formula; symmetry; functional; result
Ca2BN2H; Pnma; PBEsol ΔSCF, scaled to measurement; estimated energy of the first Ce³⁺ 4f–5d absorption band 2.41 eV
SrB6C15N3; P-6; r2SCAN; formation energy per atom -0.34 eV/atom
NiTh2N3 (110); Immm; r2SCAN+rVV10; specific surface energy 1.58 J m-2
Ge3Se5; P-3m1; PBEsol; magnetic moment per atom 0.00 Bohr magnetons per atom
KHg4Ga5S12 (010); P1; r2SCAN; specific surface energy 0.30 J m-2
LaAlBr6; Pnna; r2SCAN; "G 3 GPa; Young modulus 8 GPa"
CuSb2Te; R-3m; r2SCAN+D4; formation energy per atom -0.01 eV/atom
AcCu2Si2 (116); I4/mmm; r2SCAN; WF 3.37 eV